HgZn2Te3 (space group Cm), Cm order / PET-OMat-S (machine-learned potential) / Voigt–Reuss–Hill shear modulus: 17.46 GPa / Young's modulus (Voigt–Reuss–Hill average): 45.47 GPa / maximum phonon frequency at Γ (simulation cell): 170.4 cm^-1 / total energy with respect to the Cc-ordered phase: 6.782 meV atom⁻¹ / ν (Hill average): 0.302 / polycrystalline longitudinal elastic wave velocity vl: 3.148 km s⁻¹
Pb₃ZnSe₂Te₂ (space group Pmm2, No. 25) / PET-OMAD-S (machine-learned potential) / Voigt–Reuss–Hill shear modulus: 17.01 GPa / Young's modulus (Voigt–Reuss–Hill average): 43.75 GPa / ν (Hill average): 0.286 / polycrystalline longitudinal elastic wave velocity vl: 2.721 km s⁻¹ / isotropic aggregate VS: 1.489 km s⁻¹ / Debye temperature derived from elastic moduli: 159.5 K
Fe6CdSi (space group R-3m) / PET-OMat-S (machine-learned potential) / Voigt–Reuss–Hill shear modulus: 42.07 GPa / Young's modulus (Voigt–Reuss–Hill average): 99.17 GPa / second-order elastic constant C11: 156.7 GPa / second-order elastic constant C12: 5.80 GPa / second-order elastic constant C13: -6.89 GPa / second-order elastic constant C33: 165.6 GPa
zirconium nitride Zr₃N (space group P6₃22, No. 182) / SevenNet-0 (machine-learned potential) / Voigt–Reuss–Hill shear modulus: 41.38 GPa / Young's modulus (Voigt–Reuss–Hill average): 112.7 GPa / second-order elastic constant C11: 189.1 GPa / second-order elastic constant C12: 105.2 GPa / second-order elastic constant C13: 112.9 GPa / second-order elastic constant C33: 187.0 GPa
lutetium iridium iron boride LuIrFeB₂ (space group I4̄m2, No. 119) / MACE-MPA-0 (machine-learned potential) / Voigt–Reuss–Hill shear modulus: 93.23 GPa / Young's modulus (Voigt–Reuss–Hill average): 192.5 GPa / second-order elastic constant C11: 184.6 GPa / second-order elastic constant C12: 18.51 GPa / second-order elastic constant C13: 18.55 GPa / second-order elastic constant C33: 141.8 GPa
Ga₄Al₃Sb₄As₃ (space group Imm2, No. 44) / PET-OMat-S (machine-learned potential) / Voigt–Reuss–Hill shear modulus: 31.35 GPa / Young's modulus (Voigt–Reuss–Hill average): 78.02 GPa / ν (Hill average): 0.244 / empirically predicted hardness HV: 4.733 GPa / polycrystalline longitudinal elastic wave velocity vl: 4.467 km s⁻¹ / isotropic aggregate VS: 2.598 km s⁻¹
MgLi2SiS2Se2 (space group Pm), Pm order with 58% unlike pairs / PET-MAD-S 1.6 (machine-learned potential) / Voigt–Reuss–Hill shear modulus: 19.57 GPa / Young's modulus (Voigt–Reuss–Hill average): 50.82 GPa / maximum phonon frequency at Γ (simulation cell): 505.7 cm^-1 / total energy with respect to the C2-ordered phase: 2.944 meV atom⁻¹ / ν (Hill average): 0.298 / polycrystalline longitudinal elastic wave velocity vl: 4.955 km s⁻¹
intermetallic CoNiCu₃ (space group Cm, No. 8) / PET-OMat-S (machine-learned potential) / Voigt–Reuss–Hill shear modulus: 65.52 GPa / Young's modulus (Voigt–Reuss–Hill average): 173.0 GPa / maximum phonon frequency at Γ (simulation cell): 282.2 cm^-1 / total energy with respect to the I4mm-ordered phase: -0.475 meV atom⁻¹ / ν (Hill average): 0.320 / polycrystalline longitudinal elastic wave velocity vl: 5.254 km s⁻¹
intermetallic Ti₄Ru₃Al (space group Pmmm, No. 47) / MACE-MPA-0 (machine-learned potential) / Voigt–Reuss–Hill shear modulus: 73.27 GPa / Young's modulus (Voigt–Reuss–Hill average): 195.6 GPa / ν (Hill average): 0.335 / polycrystalline longitudinal elastic wave velocity vl: 6.342 km s⁻¹ / isotropic aggregate VS: 3.162 km s⁻¹ / Debye temperature derived from elastic moduli: 430.4 K
intermetallic Nb₂Ti₄Mo₃ (space group P3̄m1, No. 164) / SevenNet-0 (machine-learned potential) (remark: doubtful: it relaxed to a cell whose proportions differ from the given one's by over 8%) / Voigt–Reuss–Hill shear modulus: 23.75 GPa / Young's modulus (Voigt–Reuss–Hill average): 68.17 GPa / second-order elastic constant C11: 203.7 GPa / second-order elastic constant C12: 157.7 GPa / second-order elastic constant C13: 159.5 GPa / second-order elastic constant C33: 215.1 GPa
barium potassium bismuth telluride BaKBiTe₃ (space group P2₁/m, No. 11) / PET-MAD-S 1.6 (machine-learned potential) / Voigt–Reuss–Hill shear modulus: 13.98 GPa / Young's modulus (Voigt–Reuss–Hill average): 35.26 GPa / ν (Hill average): 0.261 / polycrystalline longitudinal elastic wave velocity vl: 2.844 km s⁻¹ / isotropic aggregate VS: 1.617 km s⁻¹ / Debye temperature derived from elastic moduli: 156.8 K
Ca3ZnO4 (space group Amm2) / MACE-MPA-0 (machine-learned potential) / Voigt–Reuss–Hill shear modulus: 15.38 GPa / Young's modulus (Voigt–Reuss–Hill average): 42.80 GPa / ν (Hill average): 0.392 / polycrystalline longitudinal elastic wave velocity vl: 5.365 km s⁻¹ / isotropic aggregate VS: 2.264 km s⁻¹ / Debye temperature derived from elastic moduli: 294.8 K
ordered Mg₀.₇₅Zn₀.₁₂₅Cd₀.₁₂₅Ni (space group Cmmm, No. 65) / MACE-MPA-0 (machine-learned potential) (remark: doubtful: it relaxed to a cell whose proportions differ from the given one's by over 8%) / Voigt–Reuss–Hill shear modulus: 32.51 GPa / Young's modulus (Voigt–Reuss–Hill average): 87.23 GPa / ν (Hill average): 0.342 / polycrystalline longitudinal elastic wave velocity vl: 4.799 km s⁻¹ / isotropic aggregate VS: 2.354 km s⁻¹ / Debye temperature derived from elastic moduli: 326.3 K
zinc-blende CdSe (space group F4̄3m, No. 216) / PET-MAD-S 1.6 (machine-learned potential) / Voigt–Reuss–Hill shear modulus: 15.21 GPa / Young's modulus (Voigt–Reuss–Hill average): 41.27 GPa / second-order elastic constant C11: 59.82 GPa / second-order elastic constant C12: 42.07 GPa / second-order elastic constant C44: 21.82 GPa / ν (Hill average): 0.357; vs observed: CdSe (F-43m): Young's modulus 53 GPa (film, on GaSb (211)B substrate, nanoindentation); CdSe (P63mc): shear modulus 15.3 GPa, Poisson's ratio 0.38 (polycrystal, 295 K, from pulse-echo speeds of sound)
Sr2AuZn (space group P21/m) / PET-OMat-S (machine-learned potential) / Voigt–Reuss–Hill shear modulus: 13.21 GPa / Young's modulus (Voigt–Reuss–Hill average): 34.39 GPa / ν (Hill average): 0.301 / polycrystalline longitudinal elastic wave velocity vl: 2.819 km s⁻¹ / isotropic aggregate VS: 1.503 km s⁻¹ / Debye temperature derived from elastic moduli: 159.0 K
intermetallic Fe₇Ni₂ (space group P3̄m1, No. 164) / DFT-PBEsol / Voigt–Reuss–Hill shear modulus: 80.82 GPa / Young's modulus (Voigt–Reuss–Hill average): 213.1 GPa / second-order elastic constant C11: 345.1 GPa / second-order elastic constant C12: 144.0 GPa / second-order elastic constant C13: 104.0 GPa / second-order elastic constant C33: 363.4 GPa